First-principles data

Within DFT (r2SCAN), orthorhombic Al1 Pd1 Tm1 (Pnma, No. 62) is found to have a r2SCAN λ⟨ω²⟩ with spin-orbit correction where applied of 93 meV², a logarithmic average phonon frequency ω$_{log}$ in r2SCAN, including any spin-orbit correction of 12.0 meV and a thermodynamic critical magnetic field at 0 K of 0 mT.
Within Boltzmann equation in r2SCAN, orthorhombic O6 V1 Y3 (Cmc2$_{1}$, No. 36) (temperature: 300) (remark: without scattering by spins) is found to have an average lattice thermal conductivity at 300 K from the Boltzmann transport equation with r2SCAN of 4.49 W/(m K), a r2SCAN phonon thermal conductivity κ$_{ph}$ in the direction of poorest heat conduction at 300 K of 3.21 W/(m K) and a ratio of the largest to the smallest principal lattice thermal conductivity at 300 K calculated with r2SCAN of 1.86.
Within r2SCAN+rVV10, rhombohedral I2 Sc2 Te1 (R-3m, No. 166) is found to have a bulk modulus B$_{0}$ of 27 GPa.
Within r2SCAN+rVV10, the (001) surface of tetragonal Cu2 Hg1 S4 Si1 (I-42m, No. 121) is found to have an ionisation energy of 5.1 eV.
Within Boltzmann equation in r2SCAN+rVV10, HgGaSbTe (Pmn21) (temperature: 300, grain: 20) (remark: without scattering by electrons) is found to have an average lattice thermal conductivity at 300 K from the Boltzmann transport equation with r2SCAN of 1.07 W/(m K), a worst-direction phonon thermal conductivity k$_{ph}$ at 300 K (Boltzmann transport, r2SCAN) of 0.62 W/(m K), a ratio of κ$_{L}$ in the most conductive direction to that in the least conductive at 300 K (Boltzmann transport, r²SCAN) of 2.66 and a r²SCAN+rVV10 κ$_{l}$,avg at T = 300 K and grain size d = 20 nm of 0.546 W/(m K).
orthorhombic Si1 Sn3 Zr2 (Pmma, No. 51) was studied in DFT (r2SCAN), where its atomic volume equals 22 Å³/atom.
The (20-5) surface of monoclinic Cu3 Hg1 Te2 (C2/m, No. 12) was studied in r2SCAN+rVV10, where its electron work function equals 5.0 eV.
Within r2SCAN+rVV10, monoclinic Cs4 Re6 S13 (C2/c, No. 15) is found to have an atomic volume of 25 Å³/atom. Measurements on Cs4 Re6 S13 (C2/c) find a volume of 25.29 Å³/atom (diffraction).
Within DFT (r2SCAN), tetragonal Ir4 Ru1 (I4/m, No. 87) is found to have an atomic volume of 14 Å³/atom.
Within hybrid DFT (HSE06), Cs3BAs2 (C2/c) is found to have a computed E$_{gap}$ of 2.1 eV. In the lab, Cs3BAs2 (monoclinic) shows a band gap of 1.8 eV (single crystal).
Ti3TlC (Pm-3m) was studied in DFT (r2SCAN), where its atomic volume equals 15 Å³/atom.
trigonal Ge1 Sb4 Se4 (P-3m1, No. 164) was studied in r2SCAN+rVV10, where its magnetic moment per atom equals 0.0 μB per atom.